C9H17NO6 (P21): theory against experiment

Volume
- expt.: 8.29 Å³/atom (293 K, diffraction)
- calculated, r2SCAN+rVV10: 7.68 Å³/atom